AgCu (P63/mmc) | optB88-vdW (remark: without LO-TO splitting) | highest phonon wavenumber at q = 0 (without LO–TO splitting): 284 1/cm
rock-salt InN (Fm-3m) | PET-OMAD-S (machine-learned potential) (remark: without LO-TO splitting) | highest phonon wavenumber at q = 0 (without LO–TO splitting): 296 1/cm; vs experiment: InN (F-43m): highest zone-centre phonon = 457 cm⁻¹ (film, Raman scattering)
Au<sub>4</sub>Al<sub>3</sub> (I4/mmm), applied [110]–[001] shear of +5.4% | EAM (force field) (remark: doubtful: it relaxed to a cell whose proportions differ from the given one's by over 8%; without LO-TO splitting) | highest phonon wavenumber at q = 0 (without LO–TO splitting): 232 1/cm
MgO (R3m) | PET-OMAD-S (machine-learned potential) (remark: without LO-TO splitting) | highest phonon wavenumber at q = 0 (without LO–TO splitting): 635 1/cm; vs experiment: MgO (rocksalt, Fm-3m): highest zone-centre phonon = 396 cm⁻¹ (single crystal, 300 K, infrared spectroscopic ellipsometry)
Cu<sub>3</sub>As (Pm-3m) | DFT-HSE06 (remark: without LO-TO splitting) | highest phonon wavenumber at q = 0 (without LO–TO splitting): 320 1/cm
MgLu<sub>3</sub>O (Pm-3m) | PET-OMAD-S (machine-learned potential) (remark: without LO-TO splitting) | highest phonon wavenumber at q = 0 (without LO–TO splitting): 359 1/cm
CuAlSe2 (P42/m), +2.25% biaxial strain in the (001) plane | SOGGA (remark: without LO-TO splitting) | highest phonon wavenumber at q = 0 (without LO–TO splitting): 431 1/cm
cubic antiperovskite Na<sub>3</sub>TeH | DFT (LDA) (remark: without LO-TO splitting) | highest phonon wavenumber at q = 0 (without LO–TO splitting): 753 1/cm